r²SCAN gives Ti₃W₄C₇ (P3m1, #156) a formation energy of -0.49 eV/atom.
G0W0 with spin-orbit coupling predicts that Ga2Ge2AsTe (R-3m) has a calculated band gap of 0.70 eV.
an optimally tuned hybrid with spin-orbit coupling gives Hg₃BeS₄ (I4̄2m, #121) a calculated band gap of 1.53 eV.
r²SCAN, at 300 K with vibrations gives RbCu2Ga3O6 (R-3m) a volume at 300 K with vibrations by r2SCAN of 11.78 Å³ per atom.
r²SCAN+rVV10 predicts that ordered CuGa₀.₅Al₀.₅Te₂ (Pmn2₁, #31) has a shear modulus of 27 GPa and a Young's modulus of 70 GPa.
r²SCAN predicts that an interstitial hydrogen atom (Hᵢ) in SrPd₂As₂ (P4/nmm, #129) has a binding energy of one added H atom of -0.46 eV, a volume that one added H atom takes up of 7.8 Å³ and a change of the cell's net moment with one H atom added of 0.00 μB.
r²SCAN, without spin-orbit coupling, over all directions gives Ag₁₆Hg₇PdGe₈S₃₂ (P1, #1) an electron effective mass of 5.69 m_e.
r²SCAN predicts that the (01-18) surface of TiTa4N5 (R-3m) has a work function of 4.64 eV.
HSE06 predicts that Gd16Si7O36(AsO4) (P1) has a calculated band gap of 2.30 eV.
PBEsol predicts that Hf₂AlGe (Amm2, #38) has a calculated band gap of 0.00 eV.
r²SCAN gives high-pressure clinoenstatite (MgSiO3) (C2/c) a volume of 10.1 Å³/atom. Experimentally, MgSiO3 (Pbca) has a volume of 10.41 Å³/atom (diffraction).
r²SCAN gives niobium(IV) carbide (NbC) (P6̄m2, #187) a magnetic moment of 0.29 μB/atom.
r²SCAN predicts that AgTeO₃ (R3̄, #148) has an electronic permittivity by r2SCAN of 7.59.
r²SCAN gives the PdTi₅Si₁₂O₃₆(100) surface (C2, #5) a surface energy of 1.18 J/m2.
r²SCAN gives the Rh₄GeB(114) surface (Pnma, #62) a surface energy of 1.75 J/m2.
r²SCAN+rVV10 (on a learned potential's structures, which DFT didn't relax again where its forces were small, with any size correction from that potential's own relaxations) predicts that YSn₂O₃Cl (P4/nmm, #129) (ion: O, by: vacancy, directions: 1) has a migration barrier for O by vacancies along the easiest path of 0.33 eV.